DFT results

| formula | space group | case | theory | remark | result | lab value |
|---|---|---|---|---|---|---|
| C4H8N2OS | P21/c | at 4 GPa | r2SCAN+D3(BJ) | - | theoretical direct band gap 3.020 eV | - |
| Sn4S6SeTe | R3m | - | PBEsol | - | theoretical E_g 0.17 eV | - |
| KNbO3 | P4mm | - | MACE-MPA-0+D3(BJ) (machine-learned potential) | - | V/N 13.3 Å3/atom | volume 12.98 Å³/atom (diffraction) |
| Ba₂Pd₂TeSeO₁₂ | C2 | - | HSE03 | - | effective mass of electrons 1.57 m₀ | - |
| CrPt₃ | P6₃/mmc | - | PBEsol | - | theoretical E_g 0.00 eV | - |
| Ba5Se2I6 | C2/m | - | r2SCAN+rVV10 | - | volumetric mass density 4.473 g/cc; average nearest-neighbor distance 3.262 Å; cell parameter a 15.40 Å; cell length b 4.865 Å; cell length c 16.35 Å; conventional unit-cell parameter β 103.1 deg | - |
| ordered Hf₀.₅Ti₀.₅Au | C2/m | +1.2% uniaxial strain along [100] | r2SCAN | - | magnetic moment per atom 0.41 Bohr magnetons per atom | - |
| La2Pd2AlInGa4 | Pmm2 | - | r2SCAN | - | volumetric mass density 7.271 g/cc; average nearest-neighbor distance 2.660 Å; cell parameter a 4.367 Å; cell length b 4.379 Å; cell length c 10.88 Å; mean bond length between the Pd site and its 5 nearest neighbours 2.535 Å | - |
| C10H18Br2N4S2Sn | P-1 | +2.4% uniaxial strain along [010] | HISS | doubtful: the cells may differ in a second way, such as a distortion that only some of them made, so their differences needn't come from the stated change | effective mass of electrons 2.11 m₀ | - |
| Li₂MnZrSe₄ | P2/m | no spin | SOGGA | doubtful: it includes the strain energy of another functional's geometry | E − E_FM (FM-initialized reference) 983.7 meV per Mn atom | - |
| NbCo2Pb | Fm-3m | on the lattice of NbCo2Sn | LDA | - | density of states N(E) averaged over approximately E_F ± 0.2 eV 1.254 states/eV per atom; ⟨v_F⟩ 1.665 10⁵ m/s; spin polarization near E_F -49.59 %; largest single-site spin moment (m_max) 0.549 μB | - |
| ZnBiP | P3m1 | - | rVV10 | - | V/N 22.6 Å3/atom | - |
| C₈O₄Se₂ | Pca2₁ | - | PBEsol+D3(BJ) | doubtful: it includes the strain energy of another functional's geometry | ΔH_f 0.03 eV/atom | - |
| Y₃ScGeBiS₂ | Pm | - | optB88-vdW | - | V/N 24.0 Å3/atom | - |
| KCNTe | Pbcm | - | PBEsol | - | ΔH_f -0.14 eV/atom | - |
| B19 TiPd | Pmma | -0.5% uniaxial strain along [001] | rev-vdW-DF2 | - | theoretical E_g 0.00 eV | - |
| VRuGa | P6₃/mmc | - | HSE06 | - | density of states N(E) averaged over approximately E_F ± 0.2 eV 0.474 states/eV per atom; G_VRH 54.76 GPa; Hill Young's modulus E_H 151.9 GPa; elastic tensor component C11 370.7 GPa; elastic tensor component C12 213.8 GPa; elastic tensor component C13 95.58 GPa | - |
| CoZn₆Pd | P4/mmm | at 5 GPa | PBEsol+DMFT | - | largest paramagnetic-state d-shell local moment at long times 0.275 μB; maximum short-time (τ = 0) d-shell moment 1.294 μB; mass enhancement factor 1.289 | - |
| Mg₂Cu | Fm-3m | on the lattice of Mg2Ni | LDA | without LO-TO splitting | maximum zone-center phonon frequency (no LO-TO splitting) 276 cm⁻¹ | - |
| Ta₈Ni₃Pt | Ibam | - | r2SCAN | - | ΔH_f -0.31 eV/atom | - |
| Sr₂HfSe₄ | I4/mmm | - | PET-MAD-S 1.6 (machine-learned potential) | - | frequency of the lowest Γ-point optical mode (negative values denote imaginary frequencies) -30.91 cm⁻¹ | - |
| Sn₆Si₃C | I-4m2 | at 4 GPa | r2SCAN | - | density of states N(E) averaged over approximately E_F ± 0.2 eV 0.175 states/eV per atom | - |
| ZnSnP₁₄ | Pnma | +1.5% uniaxial strain along [010] | PBEsol | - | V/N 19.3 Å3/atom | - |
| Pr₂Zr₂O₅S₂ | I4/mmm | +3% biaxial strain in the (001) plane, other dimensions held | PBEsol | - | largest single-site spin moment (m_max) 1.916 μB; energy relative to the unstrained structure 25.14 meV/atom; mean biaxial stress (tension positive) 7.739 GPa | - |